WMoO6 (P4/nmm), +0.5% biaxial strain in the (110) plane; HSE06@PBE; computed band gap 1.49 eV
AlGaN2 (P3m1); PBEsol; computed band gap 2.59 eV
SnKAs (P6_3mc); TPSS; computed band gap 0.58 eV; vs measured: band gap = 0.65 eV (powder, diffuse reflectance)
NbBiCa2O6 (Amm2); HSE06@PBE; computed band gap 4.33 eV
BiAsSe2Te, two-dimensional structure; HSE06; computed band gap 1.10 eV
manganese telluride (R-3m); PBE0 (remark: doubtful: the step to a band edge, which was taken from another method's bands, may not hold here); computed band gap 1.84 eV; vs measured: MnTe (hexagonal, P63/mmc): optical gap = 1.35 eV (80 K, optical absorption)
MgTl3 (P6_3/mmc), +3% uniaxial strain along [11-20], other dimensions held; LDA; computed band gap 0.00 eV
sodium sulfide (P6_3/mmc); PBE0; computed band gap 3.36 eV
PtW (Pmma), -2% biaxial strain in the (100) plane; r2SCAN; computed band gap 0.00 eV
Hg3S2Se (P-3m1); MS2; computed band gap 0.00 eV
B2PN, two-dimensional structure, -1.5% biaxial strain in its plane; WC; computed band gap 1.53 eV
WMoSe4 (P-6m2); r2SCAN+rVV10; computed band gap 0.87 eV; vs measured: Mo0.5W0.5Se2 (monolayer, P63/mmc): optical gap = 1.63 eV (monolayer, 12 K, photoluminescence)